First-principles data

SnCd2S2Te (space group P3m1)
functional: r2SCAN
hole conductivity effective mass (directional harmonic mean): 0.344 mₑ

Zn4SSe2Te (space group P-4m2)
functional: r2SCAN
hole conductivity effective mass (directional harmonic mean): 0.306 mₑ
polycrystalline shear modulus in the Voigt-Reuss-Hill approximation: 29.57 GPa
Hill Young's modulus E_H: 76.78 GPa
C11: 111.8 GPa
C12: 29.23 GPa

Li2KSb (space group Amm2)
functional: PBEsol
remark: doubtful
hole conductivity effective mass (directional harmonic mean): 0.414 mₑ

ZrCdO3 (space group Pnma)
functional: r2SCAN
remark: doubtful
hole conductivity effective mass (directional harmonic mean): 4.551 mₑ

Na3KRb2F6 (space group C2)
functional: PBEsol
remark: doubtful
hole conductivity effective mass (directional harmonic mean): 3.453 mₑ

KSr2AsO (space group P4/mmm)
functional: PBEsol
hole conductivity effective mass (directional harmonic mean): 0.272 mₑ
polycrystalline shear modulus in the Voigt-Reuss-Hill approximation: 34.14 GPa
Hill Young's modulus E_H: 82.85 GPa
C11: 102.4 GPa
C12: 35.23 GPa

Sn3Mg5Se8 (space group R-3m)
functional: PBEsol
remark: doubtful: the gap is so narrow that the bands may be inverted
hole conductivity effective mass (directional harmonic mean): 0.520 mₑ

BiNa2LiCl6 (space group R3)
functional: HLE16
remark: doubtful
hole conductivity effective mass (directional harmonic mean): 5.809 mₑ

RbKScF5 (space group Pmmm)
functional: PBEsol
remark: doubtful
hole conductivity effective mass (directional harmonic mean): 4.524 mₑ

CsBaSbBr6 (space group P312)
functional: LDA
remark: doubtful: it relaxed to a cell whose proportions differ from the given one's by over 8%
hole conductivity effective mass (directional harmonic mean): 1.824 mₑ
polycrystalline shear modulus in the Voigt-Reuss-Hill approximation: 3.22 GPa
Hill Young's modulus E_H: 8.90 GPa
C11: 24.32 GPa
C12: 18.43 GPa

CaBa2SiO5 (space group P-42m)
functional: r2SCAN+D4
remark: doubtful
hole conductivity effective mass (directional harmonic mean): 1.002 mₑ

AgLiBeGeS4 (space group I-4)
functional: r2SCAN
remark: doubtful
hole conductivity effective mass (directional harmonic mean): 0.935 mₑ

Hg3Ga3Te2SeI3 (space group P31m)
functional: r2SCAN+D3(BJ)
hole conductivity effective mass (directional harmonic mean): 0.339 mₑ
max. Γ phonon freq. (computed cell): 256.1 cm⁻¹
mixing energy relative to HgGaTeI and HgGaSeI in the P3m1 structure: -0.909 meV per atom

SnCdO3 (space group R3c)
functional: WC
hole conductivity effective mass (directional harmonic mean): 2.280 mₑ
energy difference ΔE with respect to the R-3 phase: 28.21 meV per atom

ordered Na0.5Li0.5AlTe2 (space group I-4)
functional: mBEEF
hole conductivity effective mass (directional harmonic mean): 0.592 mₑ

CrCa2SbO6 (space group C2/m)
functional: PBEsol
hole conductivity effective mass (directional harmonic mean): 2.264 mₑ
polycrystalline shear modulus in the Voigt-Reuss-Hill approximation: 79.37 GPa
Hill Young's modulus E_H: 206.2 GPa
largest atomic spin magnetic moment: 2.456 μ_B
Poisson's ratio ν_H in the Hill approximation: 0.299
polycrystalline P-wave velocity: 7.382 km s⁻¹
measured: CrCa2SbO6 (P21/c): ordered moment = 2.6 μB (for Cr, low-temperature neutron powder diffraction)

HfBa2O4 (space group Pbam)
functional: PBEsol
hole conductivity effective mass (directional harmonic mean): 1.343 mₑ
polycrystalline shear modulus in the Voigt-Reuss-Hill approximation: 44.33 GPa
Hill Young's modulus E_H: 116.9 GPa
Poisson's ratio ν_H in the Hill approximation: 0.319
polycrystalline P-wave velocity: 4.720 km s⁻¹

SnHfGe2O8 (space group C2/m)
functional: PBEsol
hole conductivity effective mass (directional harmonic mean): 1.518 mₑ
polycrystalline shear modulus in the Voigt-Reuss-Hill approximation: 109.0 GPa
Hill Young's modulus E_H: 280.5 GPa
Poisson's ratio ν_H in the Hill approximation: 0.286
polycrystalline P-wave velocity: 7.084 km s⁻¹

SbGaSSe2 (space group R3m)
functional: OFR2
remark: doubtful
hole conductivity effective mass (directional harmonic mean): 0.985 mₑ

ThCaI6 (space group C2/m)
functional: rev-vdW-DF2
hole conductivity effective mass (directional harmonic mean): 1.236 mₑ

Mg5S4Te (space group I-4m2)
functional: r2SCAN
hole conductivity effective mass (directional harmonic mean): 0.632 mₑ

InTlYCsI6 (space group R3)
functional: r2SCAN
hole conductivity effective mass (directional harmonic mean): 0.932 mₑ
max. Γ phonon freq. (computed cell): 150.0 cm⁻¹
mixing energy relative to CsYTl2I6 and CsYIn2I6 in the R3 structure: -0.927 meV per atom

AuAlSrS3 (space group Cmcm)
functional: r2SCAN
hole conductivity effective mass (directional harmonic mean): 0.878 mₑ

Sr4YSc7O16 (space group Pm)
functional: HSE06
remark: doubtful: the cell isn't fully relaxed
hole conductivity effective mass (directional harmonic mean): 1.922 mₑ
mixing energy relative to SrY2O4 and SrSc2O4 in the Pnma structure: 11.35 meV per atom